Task: estimate the HSE06@PBE result for a nanosheet of ordered Al0.625Ga0.375Te0.5Se0.5.
Answer: theoretical widest DOS gap near the Fermi level EF 1.913 eV and theoretical occupied-unoccupied gap 1.913 eV

Task: estimate the r2SCAN result for Mn substituting for Zn in schafarzikite-type ZnSb2O4 (1 in every 4 substituted) (remark: doubtful).
Answer: theoretical widest DOS gap near the Fermi level EF 0.997 eV

In the lab, Ba0.5Sr0.5TiO3 (alloy, Pm-3m) shows an optical gap of 3.96 eV (film).
Task: estimate the PBE result for the neutral O vacancy (site 4 of 4) in ordered Ba0.5Sr0.5TiO3 [P4mm, No. 99] (30-site supercell) (remark: doubtful: the moment doesn't fit the electron count, so bands are partly filled on this k-mesh).
Answer: theoretical widest DOS gap near the Fermi level EF 1.629 eV and theoretical occupied-unoccupied gap 0.000 eV

Q: What does HSE06 give for ordered K2NaAlAs1.5P0.5 [P1, No. 1]?
A: The theoretical widest DOS gap near the Fermi level EF is 1.850 eV and the theoretical occupied-unoccupied gap is 1.850 eV.

Task: estimate the HSEsol result for Cs3TeF [Pm-3m, No. 221].
Answer: theoretical widest DOS gap near the Fermi level EF 2.750 eV and theoretical occupied-unoccupied gap 2.750 eV

In the lab, undoped GeTe (R3m) shows an optical gap of 0.5 eV.
Q: What does HSE06@PBE give for the neutral Te vacancy in rhombohedral GeTe ((0001)-oriented, in-plane biaxial strain of +1%, supercell size 32 atoms)?
A: The theoretical widest DOS gap near the Fermi level EF is 0.537 eV and the theoretical occupied-unoccupied gap is 0.537 eV.

Q: What does PBEsol give for InScGa2O6 [R3, No. 146]?
A: The theoretical widest DOS gap near the Fermi level EF is 2.833 eV and the theoretical occupied-unoccupied gap is 2.833 eV.

Q: What does PBEsol give for Bi substituting for Ge in Ge3N4 [I-43d, No. 220] (8.33% Bi doping)?
A: The theoretical widest DOS gap near the Fermi level EF is 0.228 eV and the theoretical occupied-unoccupied gap is 0.000 eV.

Task: estimate the HSEsol result for the neutral Se vacancy (site 2 of 3) in ordered WS0.5Se1.5 [P3m1, No. 156] (24-site supercell).
Answer: theoretical widest DOS gap near the Fermi level EF 1.053 eV and theoretical occupied-unoccupied gap 1.053 eV

Q: What does r2SCAN give for LiH2OBr [Cmcm, No. 63]?
A: The theoretical widest DOS gap near the Fermi level EF is 5.288 eV and the theoretical occupied-unoccupied gap is 5.288 eV.

Task: estimate the HSE03 result for a sheet of GaS.
Answer: theoretical widest DOS gap near the Fermi level EF 3.096 eV and theoretical occupied-unoccupied gap 3.096 eV

Q: What does PBEsol give for ordered Ge1.5Si1.5N4 [Cc, No. 9]?
A: The theoretical widest DOS gap near the Fermi level EF is 3.265 eV and the theoretical occupied-unoccupied gap is 3.265 eV.

Task: estimate the LDA+U result for Hg substituting for In (4-fold site) in Zn3In2Te6 [P3m1, No. 156] (1 in every 6 substituted) (remark: doubtful: the moment doesn't fit the electron count, so bands are partly filled on this k-mesh).
Answer: theoretical widest DOS gap near the Fermi level EF 0.221 eV and theoretical occupied-unoccupied gap 0.000 eV

Measurements on Mg0.5Zn0.5O (alloy) find a band gap of 4.5 eV (film, metastable solid solution).
Q: What does PBEsol give for Cl substituting for O (site 1 of 8) in MgZnO2 [P3m1] (1 in 24) (remark: doubtful)?
A: The theoretical widest DOS gap near the Fermi level EF is 1.195 eV.

In the lab, undoped SiC (4H, P63mc) shows a band gap of 3.26 eV (below 5 K).
Task: estimate the PBE+D3(BJ) result for In substituting for Si (site 2 of 2) in SiC [Cmc21] (under +2% of biaxial strain in the (11-20) plane, 6.25% In) (remark: doubtful).
Answer: theoretical widest DOS gap near the Fermi level EF 1.800 eV

Q: What does optB88-vdW give for a neutral Se antisite on the S site in ordered InSe0.5S0.5 [R3m, No. 160] (28-site supercell)?
A: The theoretical widest DOS gap near the Fermi level EF is 0.428 eV and the theoretical occupied-unoccupied gap is 0.428 eV.

Q: What does LDA give for C substituting for P (next to 3 Al and 1 Ga) in ordered Ga1.5Al1.5PN2 [Cm, No. 8] (1 in every 6 substituted) (remark: doubtful: the moment doesn't fit the electron count, so bands are partly filled on this k-mesh)?
A: The theoretical widest DOS gap near the Fermi level EF is 2.098 eV and the theoretical occupied-unoccupied gap is 0.000 eV.

Experimentally, undoped InN (P63mc) has a band gap of 0.7 eV (300 K, direct).
Task: estimate the PBEsol result for the neutral N vacancy in wurtzite InN [P6_3mc, No. 186] ((0001)-oriented, in-plane biaxial strain of -1.5%, supercell size 36 atoms).
Answer: theoretical widest DOS gap near the Fermi level EF 0.769 eV and theoretical occupied-unoccupied gap 0.000 eV

Task: estimate the r2SCANh result for Fe2PdNiSb12 [P-1] (remark: doubtful: the run may have ended in a false, metastable or unconverged electronic or spin state).
Answer: theoretical widest DOS gap near the Fermi level EF 0.492 eV and theoretical occupied-unoccupied gap 0.492 eV

Task: estimate the r2SCAN result for Cl substituting for S (site 3 of 3) in ordered HfS1.5Se0.5 [P3m1, No. 156] (1 in every 12 substituted) (remark: doubtful: the moment doesn't fit the electron count, so bands are partly filled on this k-mesh).
Answer: theoretical widest DOS gap near the Fermi level EF 0.932 eV and theoretical occupied-unoccupied gap 0.000 eV

Q: What does r2SCANh give for the neutral C vacancy in ScInCS [P3m1, No. 156] (36-site supercell) (remark: doubtful)?
A: The theoretical widest DOS gap near the Fermi level EF is 0.716 eV.

Q: What does SCAN give for ordered Ge0.5Si2.5N4 [Pm, No. 6]?
A: The theoretical widest DOS gap near the Fermi level EF is 4.439 eV and the theoretical occupied-unoccupied gap is 4.439 eV.

Q: What does PBEsol give for Ge2Si [Cm, No. 8]?
A: The theoretical widest DOS gap near the Fermi level EF is 0.471 eV and the theoretical occupied-unoccupied gap is 0.471 eV.

Q: What does PBE+D2 give for the neutral Ti vacancy in TiPBr [P3m1, No. 156] (27-site supercell)?
A: The theoretical widest DOS gap near the Fermi level EF is 0.281 eV and the theoretical occupied-unoccupied gap is 0.234 eV.

Q: What does PBEsol give for Al substituting for Ni in ZnNi3O4 [R-3m, No. 166] (1 in every 12 substituted) (remark: doubtful: the moment doesn't fit the electron count, so bands are partly filled on this k-mesh)?
A: The theoretical widest DOS gap near the Fermi level EF is 0.704 eV and the theoretical occupied-unoccupied gap is 0.000 eV.

Task: estimate the r2SCAN result for Zr3GeO8 [I-42m, No. 121].
Answer: theoretical widest DOS gap near the Fermi level EF 4.659 eV and theoretical occupied-unoccupied gap 4.659 eV

When W0.5Mo0.5SSe (alloy, P63/mmc) is measured, the optical gap is 1.74 eV (nanostructure, UV-Vis absorbance).
Q: What does RPBE give for ordered W0.5Mo0.5SSe [P-6m2, No. 187] (ε_biaxial = +1.5%, strain plane (0001) in the ordered-cell basis)?
A: The theoretical widest DOS gap near the Fermi level EF is 0.281 eV and the theoretical occupied-unoccupied gap is 0.281 eV.

When GeO2 (P42/mnm) is measured, the band gap is 4.68 eV (rutile, 10 K, optical absorption).
Q: What does AM05 give for rutile GeO2 [P4_2/mnm, No. 136]?
A: The theoretical widest DOS gap near the Fermi level EF is 1.623 eV and the theoretical occupied-unoccupied gap is 1.623 eV.

Q: What does r2SCAN give for ordered HfSn0.5Ge0.5O4 [Cmmm, No. 65]?
A: The theoretical widest DOS gap near the Fermi level EF is 2.650 eV and the theoretical occupied-unoccupied gap is 2.650 eV.

Task: estimate the PBEsol result for SnC [P6_3mc, No. 186].
Answer: theoretical widest DOS gap near the Fermi level EF 0.793 eV and theoretical occupied-unoccupied gap 0.793 eV

Q: What does r2SCAN give for a neutral K antisite on the Rb site in RbKTiCl6 [F-43m, No. 216] (36-site supercell)?
A: The theoretical widest DOS gap near the Fermi level EF is 2.416 eV and the theoretical occupied-unoccupied gap is 2.416 eV.

When undoped MgF2 (P42/mnm) is measured, the band gap is 12.0 eV.
Task: estimate the HSE06@PBE result for the neutral F vacancy in sellaite (MgF2) ((001)-oriented, in-plane biaxial strain of -1.6%, supercell size 24 atoms).
Answer: theoretical widest DOS gap near the Fermi level EF 6.142 eV, theoretical occupied-unoccupied gap 1.429 eV, total spin moment per cell 1 Bohr magnetons and largest local spin magnetic moment μ_spin 0.040 Bohr magnetons